Tl2MoO4 (P-3m1): calculated and measured properties

### Volume
| source | value | notes |
|---|---|---|
| DFT (PBE) | 21.32 Å³/atom | calculated |
| lab | 19.68 Å³/atom | 350 K, diffraction |